Computed values

With MACE-MPA-0 (machine-learned potential), we obtain for intermetallic Cr<sub>4</sub>Fe<sub>2</sub>PtNi<sub>3</sub> (#99) a volume of 12 Å³/atom.
With r²SCAN, we obtain for tantalum niobium germanide (TaNbGe) (#189) a volume of 17 Å³/atom.
With SevenNet-0 (machine-learned potential), we obtain for thulium manganese germanide (TmMn<sub>2</sub>Ge<sub>2</sub>) (#139) (+1.5% biaxial strain in the (110) plane) a volume of 17 Å³/atom.
Calculations on intermetallic ZrIr (#123) with PBEsol yield a volume of 17 Å³/atom. In experiments on ZrIr (Pm-3m), the volume is 18.26 Å³/atom (diffraction).
With PBEsol, we obtain for ordered Si<sub>0.5</sub>Ge<sub>0.4</sub>Sn<sub>0.1</sub> (#44) a volume of 22 Å³/atom.
Calculations on PbGeO<sub>4</sub> (#65) with SevenNet-0 (machine-learned potential) yield a volume of 12 Å³/atom.
With PBEsol, we obtain for CrSbO<sub>4</sub> (#65) a volume of 11 Å³/atom.
With r²SCAN+D3(BJ), we obtain for Mo<sub>3</sub>S<sub>2</sub>Se<sub>4</sub> (#156) a volume of 20 Å³/atom.
With PET-MAD-S 1.6+D3(BJ) (machine-learned potential), we obtain for AlB4N5 (I-4m2) a volume of 7 Å³/atom.
Calculations on intermetallic ZrPdAuTl (#216) with r²SCAN yield a volume of 19 Å³/atom.
With PBEsol, we obtain for Sr2SnH8 (C2/m) a volume of 14 Å³/atom.
With PBEsol, we obtain for zirconium titanium vanadium nitride (Zr<sub>4</sub>TiVN<sub>6</sub>) (#38) a volume of 11 Å³/atom.
Calculations on Ag<sub>2</sub>SnSe<sub>2</sub>Te (#36) (at 0.5 GPa) with PBE0-1/3 yield a volume of 29 Å³/atom.
With PBEsol, we obtain for cesium lithium rhodium fluoride (Cs<sub>2</sub>LiRhF<sub>6</sub>) (#164) a volume of 17 Å³/atom.
With MACE-MPA-0 (machine-learned potential), we obtain for strontium zirconium antimonide (SrZrSb) (#139) (+1.2% biaxial strain in the (001) plane) a volume of 30 Å³/atom.
Calculations on C32H22O2 (P21/c) with rVV10 (remark: doubtful: the cell isn't fully relaxed) yield a volume of 9 Å³/atom. Experimentally, C32H22O2 (P21/c) has a volume of 9.72 Å³/atom (93 K, diffraction).